Task: estimate the HSE06 result for NbNi2Si2 in I4/mmm.
Answer: density of electronic states g(E) within roughly 0.4 eV on either side of the Fermi level 0.336 states/eV per atom

Task: estimate the PBEsol result for a substitutional Pt impurity at the Cu site (PtCu) in barium copper oxide Ba₂CuO₃ in No. 71 (substitution level 1/5).
Answer: density of electronic states g(E) within roughly 0.4 eV on either side of the Fermi level 0.177 states/eV per atom

Q: What does HSE06 give for a neutral vacant Si site (VSi) (site 3 of 4) in Sn₂Si₄C₃Ge₃ in No. 6 (cell size N_atoms = 24)?
A: The density of electronic states g(E) within roughly 0.4 eV on either side of the Fermi level is 0.190 states/eV per atom.

Task: estimate the rVV10 result for a substitutional As impurity at the S site (AsS) (next to 3 Nb) in NbMoS₂Se₂ in No. 44 (substitution level 1/8).
Answer: density of electronic states g(E) within roughly 0.4 eV on either side of the Fermi level 0.438 states/eV per atom

Task: estimate the optB88-vdW result for Heusler Co₂FeSi.
Answer: density of electronic states g(E) within roughly 0.4 eV on either side of the Fermi level 1.175 states/eV per atom, spin polarization near the Fermi level -67.40 % and maximum local spin moment 2.697 μ_B
Measurements on Co2FeSi (Fm-3m) find an ordered moment of 2.6 μB (L2_1 full Heusler, for Fe, 300 K, XMCD at L2).

Q: What does PBEsol give for a substitutional Au impurity at the Ag site (AuAg) in AgCu₂SbSe₄ in No. 121 (substitution level 1/4)?
A: The density of electronic states g(E) within roughly 0.4 eV on either side of the Fermi level is 0.345 states/eV per atom.

Q: What does HSE06 give for a substitutional vanadium impurity at the Ti site in ScTi₂Fe₃ intermetallic in No. 123 (substitution level 1/8)?
A: The density of electronic states g(E) within roughly 0.4 eV on either side of the Fermi level is 0.237 states/eV per atom.

Task: estimate the r2SCAN+D3(BJ)-ATM result for a neutral Ba-on-Bi antisite defect (BaBi) in BaAu₃Bi₃ intermetallic in No. 176 (cell size N_atoms = 28).
Answer: density of electronic states g(E) within roughly 0.4 eV on either side of the Fermi level 0.365 states/eV per atom